DFT results

| Crystal | Symmetry | Case | Method | Remark | Result | expt. |
|---|---|---|---|---|---|---|
| Sr₂PdLiAs₂ | P6̄m2 | -0.5% uniaxial strain along [010] | DFT (r2SCAN) | - | volume per atom 23.6 A^3/atom | - |
| Ti₄CoAg₈Al₃ | P4/mmm | at 8 GPa | PBEsol+DMFT | - | maximum long-time d-shell magnetic moment in the paramagnetic phase 1.812 μB; maximum short-time (τ = 0) d-shell moment 1.939 μB | - |
| TiTaPt2AlCu3 | Pmm2 | -2% biaxial strain in the (001) plane | OFR2 | - | electronic DOS in a window of about ±0.2 eV centered on the Fermi energy 0.621 states/eV per atom | - |
| A15 Mo3Pt | Pm-3n | -1% biaxial strain in the (001) plane | MEAM (force field) | - | volume per atom 14.4 A^3/atom | unstrained Mo3Pt (Pm-3n): volume = 15.50 Å³/atom (diffraction) |
| Ba₂SrHgO₄ | P2/m | - | DFT-PBEsol | doubtful | mean nearest-neighbor separation 2.337 Å; unit-cell edge length b 3.960 Å; average of the 2 shortest interatomic distances from the Sr site 2.397 Å | - |
| FeCo2PdNi4 | P-4m2 | - | SevenNet-l3i5 (machine-learned potential) | - | Hill-averaged shear modulus GH 84.25 GPa; modulus of elasticity (Hill average) 222.3 GPa; C11 266.8 GPa; C12 170.6 GPa; C13 174.0 GPa; C33 275.3 GPa | - |
| CsIO₃ | R3m | -2.4% biaxial strain in the (0001) plane, other dimensions held | PET-OMat-S (machine-learned potential) | without LO-TO splitting | ω_max(Γ) 735 cm⁻¹ | - |
| W₂FePt₉ | P4/mmm | - | DFT (r2SCAN) | - | volume per atom 15.1 A^3/atom | - |
| YbAsO4 | I41/amd | +3% uniaxial strain along [001] | DFT-PBEsol | 4f levels left out | calculated smallest direct gap 3.512 eV | - |
| Ga₇AlTe₂Se₆ | P3m1 | +2% uniaxial strain along [1-100] | DFT-PBEsol | - | calculated smallest direct gap 0.510 eV | - |
| Cs₃ErV₂O₈ | P3̄m1 | - | hybrid DFT (HSE06) | - | net magnetic moment μ 0.21 μ_B/atom | - |
| C₁₈H₈N₄O₂ | C2/m | at 1 GPa | HSE06+D3(BJ) | - | lowest optical phonon frequency at Γ (imaginary shown as negative) 54.65 cm⁻¹ | - |
| Zn6Se4TeS | C222 | - | SevenNet-l3i5 (machine-learned potential) | - | volume per atom 24.0 A^3/atom | - |
| Mg₂Be₄Se₃Te₃ | P3m1 | - | PET-OMat-S (machine-learned potential) | without LO-TO splitting | ω_max(Γ) 532 cm⁻¹ | - |
| V5CuCo4 | P4/mmm | - | DFT-PBEsol | - | bulk elastic modulus 230 GPa | - |
| NbMo₂Pt₂Ga₆ | Cm | on the lattice of NbMo2Pt2Al6 | hybrid DFT (HSE06) | - | calculated band gap 0.00 eV | - |
| CsLaPbF₆ | P31c | P3 order with 100% unlike pairs | DFT (r2SCAN) | - | electron band mass 2.51 mₑ | - |
| CsCl-type YSb | - | - | DFT-PBEsol | doubtful | Fermi-surface average of vF 3.310 10⁵ m/s | - |
| Co2Al3Ni3 | Pm | - | DFT-PBEsol | - | enthalpy of formation -0.39 eV/atom | - |
| Y₄SnPTe₂ | Imma | - | PET-OMAD-S (machine-learned potential) | - | enthalpy of formation -1.30 eV/atom | - |
| SnPtS₄ | P4̄m2 | - | PET-OMat-S (machine-learned potential) | - | bulk elastic modulus 44 GPa | - |
| HgZnSSe | R3m | +3% biaxial strain in the (0001) plane | DFT-PBEsol | - | calculated band gap 0.00 eV | - |
| MoS₂ | R3̄m | on the lattice of NbS2 | rVV10 | - | electronic DOS in a window of about ±0.2 eV centered on the Fermi energy 0.513 states/eV per atom; Fermi-surface average of vF 2.887 10⁵ m/s; Hill-averaged shear modulus GH 22.20 GPa; modulus of elasticity (Hill average) 52.75 GPa; C11 112.0 GPa; C12 -0.63 GPa | unstrained MoS2 (phase not stated): Young's modulus = 270 GPa (2D material) |
| Rb₃NiH₆ | Fm3̄m | - | MACE-MPA-0 (machine-learned potential) | without LO-TO splitting | ω_max(Γ) 1484 cm⁻¹ | - |